cotunnite-type MnF2 (Pnma) was studied in GGA-PBEsol (remark: not the ground state), where its maximum local spin moment equals 4.381 Bohr magnetons. Experiment gives MnF2 (rutile, P42/mnm) an ordered moment of 5 μB (for Mn).
Within r²SCAN+rVV10, a (10-10)-oriented trigonal Co2CdF6 surface (P-31m) (4.5 Å film) is found to have a maximum local spin moment of 2.560 Bohr magnetons.
LiMnO2 (Fddd) was studied in optPBE-vdW, where its maximum local spin moment equals 3.435 Bohr magnetons. As measured, LiMnO2 (Pmmn) has an ordered moment of 3.69 μB (for Mn, 11 K, neutron powder diffraction).
monoclinic V2Ga2O7 (C2/m) was studied in HSE06 hybrid DFT, where its maximum local spin moment equals 0.872 Bohr magnetons.
Ni substituting for Co in inverse Heusler Fe2CoSi (F-43m) (1 in 8) was studied in HSE06 hybrid DFT, where its maximum local spin moment equals 3.064 Bohr magnetons.
a (11-20)-oriented rhombohedral AlPrH6 surface (R-3m) (6.3 Å film) was studied in r2SCAN meta-GGA, where its maximum local spin moment equals 1.844 Bohr magnetons.
In15FeP16 (I-43m) was studied in OFR2, where its maximum local spin moment equals 3.456 Bohr magnetons.
monoclinic Ni2La2O5 (C2/c) was studied in r²SCAN+rVV10, where its maximum local spin moment equals 1.591 Bohr magnetons.
Within r²SCAN+D3(BJ)-ATM, monoclinic OsScCa2O6 (P21/c) (remark: not the ground state) is found to have a maximum local spin moment of 1.602 Bohr magnetons.
a (11-20)-oriented trigonal FeNaCs2H6 surface (P-3m1) (9.2 Å film) was studied in GGA-PBEsol, where its maximum local spin moment equals 1.006 Bohr magnetons.
Within r2SCAN meta-GGA, a neutral Cu vacancy in tetragonal CuSrF4 (I4/mcm) (24-atom cell) is found to have a maximum local spin moment of 1.226 Bohr magnetons.
Within r2SCAN meta-GGA, a (11-20)-oriented rhombohedral OsCoF6 surface (R-3) (5.2 Å film) is found to have a maximum local spin moment of 2.609 Bohr magnetons.